Computed values

Ba2Zn in C2/m was studied in r²SCAN+D3(BJ), where its density of states within about 0.4 eV of the Fermi level equals 0.920 states/eV per atom.
In the lab, TeO2 (P41212) shows a formation enthalpy of -77.3 kcal/mol (298 K). Within optB88-vdW, TeO2 in C2 is found to have an energy of formation of -1.17 eV/atom.
Within CHGNet 0.3.0 (machine-learned potential), NiPt in R-3m (+2.25% biaxial (10-10) strain at constant perpendicular cell length) (remark: without LO-TO splitting) is found to have a top optical phonon of 182 cm-1.
Rb2NaInI2Cl2 in P2/m was studied in evGW0@r²SCAN, where its computed band gap equals 5.41 eV.
Within PET-OMat-S (machine-learned potential), HfZr2Au3Ag3Zn3 in Imm2 is found to have a volume of 17.9 Å³/atom.
Within LDA, Zn3S2Te in I-4m2 is found to have a volume of 21.0 Å³/atom.
Within LDA, SnSi3O8 in P3 (remark: doubtful: it includes the strain energy of another functional's geometry) is found to have an energy of formation of -2.63 eV/atom.
Within PET-OMat-S (machine-learned potential), Ag2B in P6_3/mmc (remark: without LO-TO splitting) is found to have a top optical phonon of 427 cm-1.
Within PBEsol, LaIr2Zn2B in P4/mmm (remark: without LO-TO splitting) is found to have a top optical phonon of 653 cm-1.
Cd2SnS2Te in P3m1 (using the Pb2SnS2Te cell parameters) was studied in HSEsol, where its computed smallest direct gap equals 0.409 eV.
YTeI in P4/nmm was studied in vdW-DF2, where its energy of formation equals -1.24 eV/atom.
Within HSEsol, Pt7Ga in Fm-3m (using the Rh7Ga cell parameters) (remark: doubtful) is found to have a density of states within about 0.2 eV of the Fermi level of 0.821 states/eV per atom.
InGaAlP3 in Cm was studied in PET-OMAD-S+D3(BJ) (machine-learned potential), where its volume equals 21.3 Å³/atom.
When NaBiS2 (alloy, Fm-3m) is measured, the band gap is 1.4 eV (nanostructure, optical absorption). Within BEEF-vdW, NaBiS2 in R-3m is found to have a computed band gap of 1.58 eV.
Al3NPAs in P3m1 (at 8 GPa) was studied in MACE-MPA-0 (machine-learned potential), where its volume equals 16.5 Å³/atom.
As measured, MgZn5 (phase not stated) has a band gap of 0 eV (metallic, no gap). MgZn5 in P-62m was studied in HSE06, where its computed band gap equals 0.00 eV.
orthorhombic SnSe in Pnma (uniaxial strain ∥ [100]: +1.6%) was studied in LDA (remark: without LO-TO splitting), where its top optical phonon equals 180 cm-1.
Ta2WMoP4 in P3m1 was studied in PET-OMAD-S (machine-learned potential) (remark: without LO-TO splitting), where its top optical phonon equals 437 cm-1.
RhAlBr6 in C2 was studied in HSE06+D3, where its density equals 4.617 g/cm³, its mean distance to the nearest neighbour equals 2.476 Å, its lattice constant a equals 6.326 Å, its lattice constant b equals 10.95 Å, its lattice constant c equals 6.633 Å and its β of the conventional cell equals 107.5 °.
Zn2SSe in P-4m2 (at 1.5 GPa) was studied in PBEsol (remark: without LO-TO splitting), where its top optical phonon equals 323 cm-1.
In experiments on unstrained CdTe (F-43m), the highest zone-centre phonon is 141 cm⁻¹ (Raman scattering). cubic CdTe (uniaxial strain ∥ [110]: +1.6%) was studied in PBEsol (remark: without LO-TO splitting), where its top optical phonon equals 141 cm-1.
FrPtClF5 in Cm was studied in HSE06 (remark: doubtful: it relaxed to a cell whose proportions differ from the given one's by over 8%), where its computed band gap equals 0.00 eV.
As measured, unstrained TaTe4 (P4/mcc) has a band gap of 0 eV (metallic, no gap). Within optB88-vdW, TaTe4 in P4/mcc (+3.38% shear, axes [110] and [001]) is found to have a computed band gap of 0.00 eV.
Within WC, Ba2In3Ge in R-3m is found to have a density of states within about 0.2 eV of the Fermi level of 0.448 states/eV per atom.